When cubic CaZrO3 (Pm-3m) is calculated with B3LYP, the computed VBM–CBM gap is 5.20 eV. In the lab, TaSi2 (P6422) shows a formation enthalpy of -119.3 kJ/mol (hexagonal). We ran DFT (LDA) on C40 TaSi2 (P6422) and found that its heat of formation is -0.57 eV atom⁻¹. In experiments on Mg2Sn (Fm-3m), the volume is 25.80 Å³/atom (diffraction). We ran DFT-PBEsol on antifluorite Mg2Sn (Fm-3m) and found that its V/N is 25.6 Å³/atom. When NiS (R3m) is measured, a = 9.59, c = 3.15 Å (B13 millerite). We ran HSEsol on rhombohedral nickel(II) sulfide and found that its cell length a is 9.685 Å and its c-axis length is 3.122 Å. As measured, BaHgSe2 (Pmc21) has a band gap of 1.56 eV (optical diffuse reflectance spectroscopy). We ran DFT-r2SCAN on BaHgSe2 (No. 26) and found that its computed direct band gap is 1.20 eV. Experimentally, Mg2SiO4 (Pnma) has a bulk modulus of 129 GPa (olivine, 298 K). When forsterite (magnesium orthosilicate) is calculated with DFT-PBE, the incompressibility is 118 GPa. When CuInTe2 (I-42d) is measured, the Young's modulus is 64 GPa (chalcopyrite, ultrasound) and the Poisson's ratio is 0.313. When CuInTe2 (I-42d) is calculated with optB88-vdW, the shear modulus (isotropic average) is 18.3 GPa, the E_iso is 48.1 GPa, the ν_iso is 0.318, the elastic stiffness constant C11 is 59.0 GPa, the elastic stiffness constant C12 is 37.2 GPa and the elastic stiffness constant C13 is 36.3 GPa. Experimentally, ZnWO4 (P2/c) has a bulk modulus of 145 GPa (wolframite, powder, high-pressure x-ray diffraction). We ran HSE06+D3 on ZnWO4 (P2/c) and found that its incompressibility is 165 GPa.